DFT results

We ran HSE06+D3(BJ) on C12H4I4O2S4 (P-1) and found that its volume is 16.6 Å³ per atom. As measured, it has a volume of 17.76 Å³/atom (300 K, diffraction).